Computed values

r2SCAN predicts that TaNi₅ in C2/m has a formation energy from the elements of -0.20 eV atom⁻¹.
r2SCAN-L predicts that GaAlB2N4 in Pm (-3% biaxial strain in the (010) plane) has an average volume per atom of 7.9 Å^3/atom.
optPBE-vdW gives ordered Sr₃Sn₀.₅Si₀.₅O in Fm3̄m a formation energy from the elements of -1.55 eV atom⁻¹.
PBEsol gives LaCuRhGe₂ in I4̄m2 a lowest ω_opt(Γ) (< 0 if imaginary) of 53.05 cm^-1.
PBEsol gives TiPdP in P6̄2m a bulk modulus of 188 GPa.
r2SCAN gives ordered PbSn₀.₅Ge₀.₅As₂ in I4̄ a lowest ω_opt(Γ) (< 0 if imaginary) of 36.32 cm^-1.
LDA gives SrAg6F8 in R-3 a calculated Eg of 0.61 eV.
PBEsol predicts that ordered In₀.₂Ga₀.₂Al₀.₆P in Imm2 (+1% (001) biaxial strain) has a calculated Eg of 1.41 eV.
r2SCAN predicts that ordered In₀.₅Al₀.₅Sb₀.₂₅As₀.₇₅ in Cm has a calculated density of 4.837 g/cm³, a mean nearest-neighbour distance of 2.529 Å, a unit-cell parameter a of 14.01 Å, a unit cell dimension b of 4.253 Å, a unit cell dimension c of 7.367 Å and a β angle of the conventional unit cell of 99.75 °.
PBEsol+D3(BJ) gives RbICl2 in P63/mmc an average volume per atom of 42.8 Å^3/atom.
HSE06 predicts that Rb2HfF4Cl2 in C2/m has a bulk modulus of 14 GPa.
LDA predicts that LaZnGe in P6̄m2 has a calculated Eg of 0.00 eV.
PBEsol gives HZnOF in Pnma (remark: without LO-TO splitting) a highest phonon wavenumber at q = 0 (without LO–TO splitting) of 3419 cm^-1.
PBEsol gives LaAu₂ZnSi₂ in P3̄m1 a product of resistivity and electron mean free path along the c direction of 13.75 10⁻¹⁶ Ω m².
r2SCAN predicts that LaYRhPd in Amm2 has an average volume per atom of 23.0 Å^3/atom.
PBEsol predicts that ScHfZr₂ in Cmmm has a unit-cell parameter a of 6.321 Å, a unit cell dimension b of 8.917 Å, a unit cell dimension c of 3.139 Å, a calculated density of 7.618 g/cm³ and a mean nearest-neighbour distance of 3.139 Å.
r2SCAN gives Ti3Mo5 in C2 an average volume per atom of 15.7 Å^3/atom.
HSE06 gives CoPtSe4 in P2/m (+1.5% uniaxial strain along [010]) a calculated Eg of 0.00 eV.
HSE06 predicts that CdZn₂STe₂ in I4̄m2 (+1.5% uniaxial deformation along [001]) has a strain averaged over the two transverse directions of -0.550 %.
PBEsol gives W₆GeSi₂ in P6̄2m a calculated density of 15.45 g/cm³, a mean nearest-neighbour distance of 2.576 Å, a unit-cell parameter a of 7.067 Å, a unit cell dimension c of 3.062 Å and a mean radius of the first coordination shell around the tungsten site of 2.714 Å.
LDA gives RbGaGeBrCl5 in P1 a formation energy from the elements of -1.35 eV atom⁻¹.
PET-OMAD-S (machine-learned potential) predicts that YAgSi in P6₃mc (remark: without LO-TO splitting) has a highest phonon wavenumber at q = 0 (without LO–TO splitting) of 300 cm^-1.
revM11 gives CaBi₂HfO₆ in R3 (at a pressure of 6 GPa) a calculated smallest direct gap of 9.377 eV.
WC gives CaInAlF₆ in P312 a calculated Eg of 4.21 eV.
PBEsol gives YScO3 in R3c a formation energy from the elements of -3.65 eV atom⁻¹.
r2SCAN gives PbO₂ in Pnma a formation energy from the elements of -0.90 eV atom⁻¹. Experimentally, PbO2 (PbO2-I, P42/mnm) has a formation enthalpy of -274.5 kJ/mol, or -0.9483 eV/atom (powder, 298 K, reaction calorimetry).
LDA gives ordered Ta₀.₂₅Nb₀.₇₅CoSi in P4̄3m an average volume per atom of 14.2 Å^3/atom.
HSE06 gives CdIn₂S₄ in I4̄2m (shear strain of +3% between the [001] and [100] directions) a calculated smallest direct gap of 2.337 eV. When unstrained CdIn2S4 (Fd-3m) is measured, the smallest direct gap is 2.62 eV (300 K, absorption).
PBEsol predicts that AgZn₂GaSe₄ in I4̄2m (+2.4% uniaxial deformation along [110]) has a ΔE vs. the undeformed cell of 2.727 meV atom⁻¹ and a σ (uniaxial, tension positive) of 1.560 GPa.
PBEsol predicts that MgInAlSe₄ in I4̄ (+1.5% (110) biaxial strain) has a ΔE vs. the undeformed cell of 2.216 meV atom⁻¹ and a ⟨σ∥⟩ (tension positive) of 0.883 GPa.
r2SCAN predicts that Hf2ZnN in Cmcm has an average volume per atom of 15.0 Å^3/atom.
HSE06 gives Rb₂ZnF₆ in Fm3̄m (remark: doubtful: the run may have ended in a false, metastable or unconverged electronic or spin state) a lowest ω_opt(Γ) (< 0 if imaginary) of -348.0 cm^-1.